At the PET-MAD-S 1.6+D3(BJ) (machine-learned potential) level, ordered Ga0.8Al0.2As in No. 82 shows an atomic volume of 22.5 Å³ per atom. At the PBEsol level, HfSi3O8 in No. 42 shows a mass per unit volume of 2.646 g cm⁻³, a mean distance to the closest neighbouring atom of 1.642 Å, a lattice parameter a of 5.462 Å, a b of 12.96 Å, a c lattice constant of 13.86 Å and an average of the 4 shortest interatomic distances from the Hf site of 1.918 Å. At the rev-vdW-DF2 level, intermetallic PdAu in No. 166 shows an average v_F of 4.981 10⁵ m/s. At the PET-OMat-S (machine-learned potential) level, intermetallic Ni2Bi3 in No. 164 shows a lowest optical-branch frequency at the BZ center (negative for an imaginary mode) of 55.65 cm^-1. According to MACE-MPA-0 (machine-learned potential), WO3 in P4/nmm (-0.5% biaxial strain in the (100) plane) has an atomic volume of 14.4 Å³ per atom. In the lab, unstrained WO3 (P4/nmm) shows a volume of 13.83 Å³/atom (diffraction). According to PBE, an isolated sheet of HfPt2SSe5 (uniaxial Δa/a_0 = +2% at fixed transverse dimensions, with a the shortest lattice vector) has a mean distance to the closest neighbouring atom of 2.527 Å, a vertical distance between the top and bottom atoms of 3.155 Å, a shortest Hf nearest-neighbour distance of 2.534 Å and a maximum first-shell bond length around hafnium of 2.758 Å. At the PET-MAD-S 1.6 (machine-learned potential) level, fluorite-type LuH2 shows a polycrystalline longitudinal sound velocity of 4.685 km s⁻¹, a S-wave velocity of the polycrystalline material of 3.046 km s⁻¹ and a Debye characteristic temperature from elastic data of 457.4 K. Experiment gives it a Debye temperature of 361 K. At the SevenNet-l3i5 (machine-learned potential) level, Li4GeCO6 in C2 shows an atomic volume of 10.3 Å³ per atom.